First-principles data

[LAK] Gd2O2Se (gadolinium oxyselenide) (P-3m1): maximum spin magnetic moment on a single atom = 6.704 Bohr magnetons
[PBEsol] rhombohedral bismuth iron oxide: maximum spin magnetic moment on a single atom = 3.610 Bohr magnetons; vs experiment: ordered moment = 3.9 μB (for Fe, give or take 0.2, including the spin that spreads onto neighbouring oxygen, at 5 K, by inelastic neutron scattering, on a single crystal)
[PBE] NaMnO2 (sodium manganese(III) oxide) (P2/c): maximum spin magnetic moment on a single atom = 3.055 Bohr magnetons; vs experiment: NaMnO2 (C2/m): ordered moment = 2.92 μB (for Mn, neutron powder diffraction)
[r2SCAN+rVV10] AgCrSe2 (silver chromium diselenide) (R3m), under +1% of biaxial strain in the (0001) plane: maximum spin magnetic moment on a single atom = 2.962 Bohr magnetons; vs experiment: AgCrSe2 (R3m): ordered moment = 2.53 μB (for Cr, at 1.5 K, by neutron diffraction, on a powder)